First-principles data

Task: estimate the PET-OMat-S (machine-learned potential) result for PbGeCl4 (space group R-3m).
Answer: shear modulus (Hill average) 6.80 GPa, Young's modulus (Hill average) 19.31 GPa, Poisson's ratio (Hill average) 0.420, longitudinal speed of sound in a polycrystal 3.356 km/s, transverse speed of sound in a polycrystal 1.249 km/s and elastic Debye temperature 141.1 K

Q: What does SevenNet-l3i5 (machine-learned potential) give for Sc2In3AlN6 (space group Pm)?
A: The shear modulus (Hill average) is 77.82 GPa, the Young's modulus (Hill average) is 203.8 GPa, the Poisson's ratio (Hill average) is 0.309, the longitudinal speed of sound in a polycrystal is 6.663 km/s, the transverse speed of sound in a polycrystal is 3.502 km/s and the elastic Debye temperature is 510.8 K.

Task: estimate the PET-OMat-S (machine-learned potential) result for InGaSb2 (space group P3m1).
Answer: shear modulus (Hill average) 20.94 GPa, Young's modulus (Hill average) 53.31 GPa, elastic constant C11 68.30 GPa, elastic constant C12 27.87 GPa, elastic constant C13 19.27 GPa and elastic constant C33 82.87 GPa

Task: estimate the MACE-MPA-0 (machine-learned potential) result for HfNbTi2O8 (space group Pmmm).
Answer: shear modulus (Hill average) 82.68 GPa and Young's modulus (Hill average) 218.4 GPa

Task: estimate the DFT (PBEsol) result for Ta2O5 (space group I4/mmm, No. 139).
Answer: shear modulus (Hill average) 54.79 GPa, Young's modulus (Hill average) 147.3 GPa and energy relative to the Cmmm structure 149.8 meV/atom
When Ta2O5 (amorphous) is measured, the Young's modulus is 140 GPa (500 nm thick deposited film, nanoindentation). When Ta2O5 (phase not stated) is measured, the shear modulus is 58 GPa (effective C44 of textured sputtered film, surface acoustic waves).

Q: What does DFT (PBEsol) give for Sc4YN5 (space group Immm, No. 71)?
A: The shear modulus (Hill average) is 152.5 GPa, the Young's modulus (Hill average) is 365.1 GPa, the Poisson's ratio (Hill average) is 0.197, the longitudinal speed of sound in a polycrystal is 9.209 km/s, the transverse speed of sound in a polycrystal is 5.656 km/s and the elastic Debye temperature is 816.3 K.

Task: estimate the MACE-MPA-0 (machine-learned potential) result for InAlO3 (space group R3c, No. 161).
Answer: shear modulus (Hill average) 91.25 GPa, Young's modulus (Hill average) 231.6 GPa, elastic constant C11 344.3 GPa, elastic constant C12 148.2 GPa, elastic constant C13 84.70 GPa and elastic constant C33 231.4 GPa

Q: What does PW91 give for zinc-blende AlSb?
A: The shear modulus (Hill average) is 29.30 GPa, the Young's modulus (Hill average) is 73.53 GPa, the elastic constant C11 is 77.44 GPa, the elastic constant C12 is 36.20 GPa and the elastic constant C44 is 37.08 GPa.
As measured, it has a shear modulus of 33 GPa (polycrystal, 298 K), a Young's modulus of 83 GPa (polycrystal, 298 K), a C11 of 89.39 GPa (sphalerite, 300 K, ultrasonic wave propagation), a C12 of 44.27 GPa (single crystal, 300 K) and a C44 of 41.6 GPa (300 K).

Q: What does SevenNet-l3i5 (machine-learned potential) give for BaTiO3 (space group Pm-3m, No. 221) (on the lattice of PbTiO3)?
A: The shear modulus (Hill average) is 111.8 GPa, the Young's modulus (Hill average) is 282.9 GPa, the elastic constant C11 is 334.8 GPa, the elastic constant C12 is 133.7 GPa, the elastic constant C44 is 120.0 GPa and the Poisson's ratio (Hill average) is 0.265.
Experimentally, unstrained BaTiO3 (P4mm) has a shear modulus of 38 GPa (ceramic, 298 K, about 99% dense, ultrasonic) and a Poisson's ratio of 0.325 (298 K). Experimentally, unstrained BaTiO3 (cubic, Pm-3m) has a Young's modulus of 120 GPa (ceramic, above Tc), a C11 of 214 GPa, a C12 of 140 GPa and a C44 of 119 GPa.

Task: estimate the PET-OMat-S (machine-learned potential) result for Zn3SSeTe (space group Imm2, No. 44).
Answer: shear modulus (Hill average) 26.14 GPa, Young's modulus (Hill average) 67.55 GPa, Poisson's ratio (Hill average) 0.292, longitudinal speed of sound in a polycrystal 4.240 km/s, transverse speed of sound in a polycrystal 2.298 km/s and elastic Debye temperature 263.6 K

Task: estimate the PET-OMAD-S (machine-learned potential) result for cubic SrTiO3 (space group Pm-3m, No. 221).
Answer: shear modulus (Hill average) 112.2 GPa, Young's modulus (Hill average) 277.1 GPa, elastic constant C11 328.2 GPa, elastic constant C12 96.87 GPa and elastic constant C44 110.0 GPa
Experiment gives it a shear modulus of 116.78 GPa (perovskite, cubic, 298 K, Hill average of single-crystal constants, ultrasonic pulse), a Young's modulus of 285 GPa, a C11 of 315.6 GPa (cubic, single crystal, 298 K), a C12 of 100.64 GPa (cubic, single crystal, 298 K) and a C44 of 121.5 GPa (cubic, single crystal, 298 K).

Q: What does DFT (r2SCAN) give for rock-salt MgS (space group Fm-3m, No. 225)?
A: The shear modulus (Hill average) is 57.55 GPa, the Young's modulus (Hill average) is 139.2 GPa, the elastic constant C11 is 151.5 GPa, the elastic constant C12 is 44.06 GPa and the elastic constant C44 is 60.27 GPa.

Task: estimate the SevenNet-l3i5 (machine-learned potential) result for TaVSe2 (space group R-3m, No. 166) (remark: doubtful: it relaxed to a cell whose proportions differ from the given one's by over 8%).
Answer: shear modulus (Hill average) 48.63 GPa, Young's modulus (Hill average) 124.0 GPa, elastic constant C11 148.5 GPa, elastic constant C12 49.29 GPa, elastic constant C13 56.48 GPa and elastic constant C33 218.3 GPa

Task: estimate the SevenNet-0+D3(BJ) (machine-learned potential) result for LiBiSn2O6 (space group P4/mmm, No. 123).
Answer: shear modulus (Hill average) 75.37 GPa, Young's modulus (Hill average) 195.3 GPa, elastic constant C11 289.8 GPa, elastic constant C12 72.03 GPa, elastic constant C13 98.81 GPa and elastic constant C33 317.2 GPa

Q: What does r²SCAN+rVV10 give for cubic PbTiO3 (space group Pm-3m, No. 221)?
A: The shear modulus (Hill average) is 106.0 GPa, the Young's modulus (Hill average) is 269.9 GPa, the elastic constant C11 is 331.6 GPa, the elastic constant C12 is 131.2 GPa and the elastic constant C44 is 110.1 GPa.
Experimentally, it has a C11 of 234 GPa (cubic paraelectric, 783 K) and a C44 of 62 GPa (cubic paraelectric, 783 K). Experimentally, PbTiO3 (P4mm) has a Young's modulus of 81 GPa (298 K).

Q: What does EAM (force field) give for Fe2CoPt (space group Cmmm, No. 65)?
A: The shear modulus (Hill average) is 43.91 GPa, the Young's modulus (Hill average) is 121.3 GPa, the Poisson's ratio (Hill average) is 0.382, the longitudinal speed of sound in a polycrystal is 4.246 km/s, the transverse speed of sound in a polycrystal is 1.857 km/s and the elastic Debye temperature is 273.2 K.

Task: estimate the PET-MAD-S 1.6 (machine-learned potential) result for SnGe3S4 (space group C2/m, No. 12).
Answer: shear modulus (Hill average) 31.29 GPa, Young's modulus (Hill average) 76.15 GPa, Poisson's ratio (Hill average) 0.217, longitudinal speed of sound in a polycrystal 4.389 km/s, transverse speed of sound in a polycrystal 2.639 km/s and elastic Debye temperature 312.6 K

Task: estimate the MACE-MPA-0 (machine-learned potential) result for BaGeSi3O9 (space group P-6c2, No. 188).
Answer: shear modulus (Hill average) 63.42 GPa, Young's modulus (Hill average) 161.8 GPa, elastic constant C11 197.3 GPa, elastic constant C12 69.54 GPa, elastic constant C13 79.68 GPa and elastic constant C33 233.3 GPa

Q: What does PET-OMat-S (machine-learned potential) give for La3Al (space group Pm-3m, No. 221) (on the lattice of La3Sn)?
A: The shear modulus (Hill average) is 15.94 GPa, the Young's modulus (Hill average) is 40.83 GPa, the elastic constant C11 is 44.23 GPa, the elastic constant C12 is 24.51 GPa, the elastic constant C44 is 21.99 GPa and the Poisson's ratio (Hill average) is 0.281.

Q: What does PET-OMat-S (machine-learned potential) give for TaWNi6 (space group P-6m2, No. 187)?
A: The shear modulus (Hill average) is 93.62 GPa, the Young's modulus (Hill average) is 248.0 GPa, the elastic constant C11 is 388.2 GPa, the elastic constant C12 is 190.8 GPa, the elastic constant C13 is 143.7 GPa and the elastic constant C33 is 390.1 GPa.

Task: estimate the PET-MAD-S 1.6 (machine-learned potential) result for MgRu6As2P2 (space group Amm2, No. 38).
Answer: shear modulus (Hill average) 77.70 GPa, Young's modulus (Hill average) 206.4 GPa, Poisson's ratio (Hill average) 0.328, longitudinal speed of sound in a polycrystal 5.835 km/s, transverse speed of sound in a polycrystal 2.952 km/s and elastic Debye temperature 406.2 K

Task: estimate the MACE-MPA-0 (machine-learned potential) result for Mn6AuInC2 (space group P4/mmm).
Answer: shear modulus (Hill average) 78.08 GPa, Young's modulus (Hill average) 196.2 GPa, elastic constant C11 236.4 GPa, elastic constant C12 82.32 GPa, elastic constant C13 83.51 GPa and elastic constant C33 235.1 GPa

Task: estimate the EAM (force field) result for PdNi (space group Pmmn).
Answer: shear modulus (Hill average) 43.72 GPa, Young's modulus (Hill average) 120.1 GPa, Poisson's ratio (Hill average) 0.373, longitudinal speed of sound in a polycrystal 4.551 km/s, transverse speed of sound in a polycrystal 2.047 km/s and elastic Debye temperature 291.3 K

Q: What does PET-OMat-S (machine-learned potential) give for Cd4HgTe5 (space group R3m, No. 160)?
A: The shear modulus (Hill average) is 12.92 GPa, the Young's modulus (Hill average) is 34.37 GPa, the elastic constant C11 is 54.89 GPa, the elastic constant C12 is 25.01 GPa, the elastic constant C13 is 21.36 GPa and the elastic constant C33 is 58.54 GPa.

Q: What does PBE+D4 give for CdI2-type MgI2 (space group P-3m1, No. 164)?
A: The shear modulus (Hill average) is 10.50 GPa, the Young's modulus (Hill average) is 26.30 GPa, the elastic constant C11 is 49.57 GPa, the elastic constant C12 is 13.99 GPa and the elastic constant C13 is 6.36 GPa.

Q: What does MEAM (force field) give for body-centered cubic Mg?
A: The shear modulus (Hill average) is 18.68 GPa, the Young's modulus (Hill average) is 48.06 GPa, the elastic constant C11 is 46.78 GPa, the elastic constant C12 is 32.86 GPa, the elastic constant C44 is 35.25 GPa and the Poisson's ratio (Hill average) is 0.286.
As measured, Mg (P63/mmc) has a Young's modulus of 45 GPa (soft). As measured, Mg (hcp, P63/mmc) has a Poisson's ratio of 0.28. As measured, Mg (hexagonal, P63/mmc) has a shear modulus of 17.7 GPa.

Q: What does PET-MAD-S 1.6 (machine-learned potential) give for TaNb2Si3C6 (space group P3m1)?
A: The shear modulus (Hill average) is 114.3 GPa, the Young's modulus (Hill average) is 289.5 GPa, the elastic constant C11 is 376.4 GPa, the elastic constant C12 is 106.1 GPa, the elastic constant C13 is 115.7 GPa and the elastic constant C33 is 439.5 GPa.

Q: What does PET-OMat-S (machine-learned potential) give for SiSn (space group I2_12_12_1, No. 24)?
A: The shear modulus (Hill average) is 33.32 GPa, the Young's modulus (Hill average) is 82.73 GPa, the Poisson's ratio (Hill average) is 0.242, the Vickers hardness (empirical estimate) is 5.031 GPa, the longitudinal speed of sound in a polycrystal is 4.702 km/s and the transverse speed of sound in a polycrystal is 2.745 km/s.

Task: estimate the DFT (PBEsol) result for SiGe (space group P2_1, No. 4).
Answer: shear modulus (Hill average) 53.84 GPa, Young's modulus (Hill average) 128.0 GPa, Poisson's ratio (Hill average) 0.189, Vickers hardness (empirical estimate) 8.130 GPa and longitudinal speed of sound in a polycrystal 5.640 km/s

Q: What does DFT (PBE) give for InGaAlSb3 (space group P3m1, No. 156) (remark: doubtful)?
A: The shear modulus (Hill average) is 22.26 GPa, the Young's modulus (Hill average) is 56.91 GPa, the elastic constant C11 is 73.90 GPa, the elastic constant C12 is 32.25 GPa, the elastic constant C13 is 21.85 GPa and the elastic constant C33 is 85.46 GPa.

Q: What does EAM (force field) give for Co2Ni2Cu (space group R3m, No. 160)?
A: The shear modulus (Hill average) is 71.83 GPa, the Young's modulus (Hill average) is 188.1 GPa, the elastic constant C11 is 288.6 GPa, the elastic constant C12 is 117.1 GPa, the elastic constant C13 is 91.34 GPa and the elastic constant C33 is 303.9 GPa.

Task: estimate the MACE-MPA-0 (machine-learned potential) result for Mg3CdCu4O8 (space group Pm).
Answer: shear modulus (Hill average) 24.18 GPa and Young's modulus (Hill average) 67.36 GPa